Calculated properties

PET-OMat-S (machine-learned potential) run on CaCdZn5Se7 (space group R3m, #160) finished: mean atomic volume = 26.0 Å³/atom
BLYP run on Ti3Ir2CoAl3 (space group P-62m, #189) finished: mean atomic volume = 15.4 Å³/atom
PBEsol run on K2GeSnBi2 (space group P3m1, #156) finished: mean atomic volume = 35.6 Å³/atom
TPSS run on CdGaAsSe (space group R3m, #160) finished: mean atomic volume = 26.2 Å³/atom
PBEsol run on HgPb3Se3Te (space group R3m, #160), under an applied pressure of 2 GPa finished: mean atomic volume = 25.7 Å³/atom
r²SCAN-L run on MgYSn2 (space group P4/mmm, #123) finished: mean atomic volume = 24.5 Å³/atom
SevenNet-0 (machine-learned potential) run on SrBe2PAs (space group I4mm) finished: mean atomic volume = 17.5 Å³/atom
HSE06 run on tetrapalladium sulfide (space group P-421c, #114) finished: mean atomic volume = 14.8 Å³/atom
r2SCAN run on Y2Cu2Ga (space group Cmmm, #65) finished: mean atomic volume = 19.9 Å³/atom
r2SCAN run on magnesium metasilicate (space group C2/m, #12), biaxial ε_∥ = +1.6%, (001) plane finished: mean atomic volume = 10.2 Å³/atom [experiment: unstrained MgSiO3 (Pbca): volume 10.41 Å³/atom (diffraction)]
r2SCAN run on MgZnCd5Te7 (space group Cm, #8), under an applied pressure of 1 GPa finished: mean atomic volume = 33.2 Å³/atom
LDA run on 3R-copper(I) aluminate finished: mean atomic volume = 9.6 Å³/atom [experiment: volume 10.04 Å³/atom (diffraction)]
MS2 run on Na2AuH5 (space group I4mm, #107) finished: mean atomic volume = 12.3 Å³/atom
r2SCAN run on Pd7Te (space group Fm-3m, #225) finished: mean atomic volume = 15.7 Å³/atom
LDA run on TiRh5 (space group Cmmm, #65), uniaxially strained by -2% along [001] finished: mean atomic volume = 13.3 Å³/atom
MS1 run on GaInNAs (space group Pmn21, #31) finished: mean atomic volume = 19.0 Å³/atom
rVV10 run on Hf3ZrS5Te3 (space group P3m1) finished: mean atomic volume = 25.9 Å³/atom
SevenNet-0 (machine-learned potential) run on BeZnCdTe3 (space group Cc, #9) finished: mean atomic volume = 29.0 Å³/atom
MACE-MPA-0 (machine-learned potential) run on LiCa2AlO4 (space group I-42m, #121) (remark: doubtful: it relaxed to a cell whose proportions differ from the given one's by over 8%) finished: mean atomic volume = 14.6 Å³/atom
PBEsol run on Cs3Li2Br5 (space group Imm2, #44) finished: mean atomic volume = 32.6 Å³/atom
PBEsol run on Mn2C (space group Pnnm) finished: mean atomic volume = 9.3 Å³/atom
LDA run on AgCu2SbTe4 (space group I-42m, #121) finished: mean atomic volume = 28.5 Å³/atom
r2SCAN run on antifluorite potassium monoxide finished: mean atomic volume = 21.6 Å³/atom [experiment: volume 22.22 Å³/atom (diffraction)]
PET-OMAD-S (machine-learned potential) run on Si2N2O (space group Cmc21), -1.5% biaxial strain in the (010) plane finished: mean atomic volume = 11.7 Å³/atom [experiment: unstrained Si2N2O (Cmc21): volume 11.70 Å³/atom (diffraction)]